DFT results

Compound	Symmetry	Case	Functional	Remark	Result	measured
NaRhO2	Fd-3m	-	PBEsol+DMFT	-	highest long-lived on-site d-electron moment in the paramagnetic (PM) phase 0.023 μ_B; largest instantaneous d-shell moment m_inst 0.996 μ_B	-
Rh2Co3Ni	C2/m	-	PBEsol+SOC	-	net magnetization 1.1 μB/atom	-
Cs3RbS2	P-4m2	at 0.5 GPa	r2SCAN	-	softest optical mode frequency at q = 0 (negative if unstable) 41.26 cm^-1; mean electronic dielectric constant ε_∞ 3.249; long-wavelength refractive index n_∞ averaged over polarisation directions 1.802; optical birefringence (extraordinary minus ordinary) 0.000	-
TaNbAl4	F-43m	on the lattice of ZrNbAl4	SCAN	-	average DOS within approximately ±0.2 eV of the Fermi level 0.682 states/eV per atom	-
tetragonal Mg2Zn3Te5	I-4m2, no. 119	-	BLYP	doubtful: it includes the strain energy of another functional's geometry	formation energy from the elements -0.7 eV atom⁻¹	-
Ti3Rh2NiGaAl2	Amm2	-	SevenNet-0 (machine-learned potential)	-	softest optical mode frequency at q = 0 (negative if unstable) 77.46 cm^-1	-
LuCuSi	P63mc	-	PET-OMat-S (machine-learned potential)	-	softest optical mode frequency at q = 0 (negative if unstable) 94.62 cm^-1	-
hexagonal MgSn5	P-62m, no. 189	+2.25% uniaxial strain along [0001]	HSE06	-	computed energy band gap 0.0 eV	-
cubic Nb3Ru	Pm-3n, no. 223	-	OFR2	-	volume 17 Å³ per atom	-
full-Heusler MnCo2Si	-	+3% biaxial strain in the (110) plane	PBEsol	-	net magnetization 1.2 μB/atom	unstrained MnCo2Si (Fm-3m): saturation moment per atom = 1.235 μB (polycrystal, 4.2 K, magnetisation at 70 kOe)
hexagonal Li5Pd	P-62m, no. 189	-	PBEsol	-	average DOS within approximately ±0.2 eV of the Fermi level 0.338 states/eV per atom	-
hexagonal ScAuGe	P63mc, no. 186	+0.5% uniaxial strain along [11-20]	MACE-MPA-0 (machine-learned potential)	-	volume 19 Å³ per atom	unstrained ScAuGe (P63mc): volume = 18.34 Å³/atom (diffraction)
full-Heusler Fe2GaV	-	-0.75% biaxial strain in the (001) plane	HSE06	without LO-TO splitting	maximum zone-center phonon frequency (no LO-TO splitting) 339 cm^-1	-
rhombohedral K4ZnSb2	R-3m, no. 166	+2% biaxial strain in the (10-10) plane, other dimensions held	HSE06	-	computed smallest direct gap 1.375 eV; strain energy 3.597 meV/atom; mean in-plane normal stress in the tension-positive convention 0.626 GPa	-
orthorhombic Ga2AlPSb2	Imm2, no. 44	-	HSE06	-	computed energy band gap 0.9 eV	-
cubic AgCu	Pm-3m, no. 221	-	PET-OMat-S (machine-learned potential)	-	volume 15 Å³ per atom	-